Computed values

Eu6FeCoC8 (europium iron cobalt carbide) in P-1 by r2SCAN -> net magnetization 2.70 μB/atom
CoAl2SeO8 in Cmmm, constrained to the CoAl2TeO8 lattice by HSE06 -> net magnetization 0.08 μB/atom
Sc2Ni9Ga in P4/mmm, -2.4% biaxial strain in the (001) plane by r2SCAN -> net magnetization 0.18 μB/atom
Ag2MnSeO6 in R3, 120° spiral magnetic order by PBEsol -> net magnetization 0.00 μB/atom
V2Pt3S4Se6 in P3m1 by r2SCAN+D3(BJ) -> net magnetization 0.16 μB/atom
RhCo3Ni2Pt6 intermetallic in I4/mmm by HISS (remark: doubtful: the cell isn't fully relaxed) -> net magnetization 1.07 μB/atom
Co in I4/mmm by optB88-vdW -> net magnetization 1.70 μB/atom [experiment: Co (hcp, P63/mmc): saturation moment per atom = 1.7 μB]
Mo3VS8 (molybdenum vanadium sulfide) in P-6m2, at 4.5 GPa by SOGGA11 (remark: doubtful: the run may have ended in a false, metastable or unconverged electronic or spin state) -> net magnetization 0.00 μB/atom
RuCoPtPd intermetallic in Pmmm, constrained to the FeCoPtPd lattice by PBEsol+SOC -> net magnetization 0.51 μB/atom
Fe4CoNi2 intermetallic in Fmm2, ε_biax = +1% in the (001) plane by PBEsol -> net magnetization 1.84 μB/atom
MgY5Mn3Ni3 in Imm2 by PBEsol -> net magnetization 0.81 μB/atom
Fe5Pt4Ni intermetallic in Pmmm by PBEsol -> net magnetization 1.61 μB/atom
CuMnO2 (copper manganese oxide) in P-1 by TPSSh -> net magnetization 0.00 μB/atom
BaScRhO6 (barium scandium rhodium oxide) in P-31c, ε_biax = -2% in the (0001) plane by PBEsol -> net magnetization 0.10 μB/atom
CoCu in P-3m1, at 10 GPa by PBEsol -> net magnetization 0.76 μB/atom
MnS6F2 in C2/m, ε_biax = -3.6% in the (010) plane by r2SCAN+rVV10 -> net magnetization 0.56 μB/atom
DyCuOSe in P4/nmm, ε_biax = -2.25% in the (100) plane by HSE06 -> net magnetization 1.25 μB/atom
CrBO4 in I-4 by HSE06 -> net magnetization 0.17 μB/atom
Nd2InNO3 in I4mm by HSE06 -> net magnetization 0.86 μB/atom
manganese tetraboride (MnB4) in Pnnm, +2.25% [100] uniaxial strain by r2SCAN -> net magnetization 0.13 μB/atom
L10 CoPt in P4/mmm, +1% uniaxial strain along [001], other dimensions held by r2SCAN -> net magnetization 1.22 μB/atom [experiment: unstrained CoPt (P4/mmm): net moment = 1.2 μB/atom]
MgV2O4 in Cmcm, spins ferromagnetic by HSE12s -> net magnetization 0.57 μB/atom
CrPSe3 in C2/m by rev-vdW-DF2 -> net magnetization 0.55 μB/atom
Cr2AuSe4 (chromium gold selenide) in Fd-3m, ↑↑↓↓ by r2SCAN -> net magnetization 0.00 μB/atom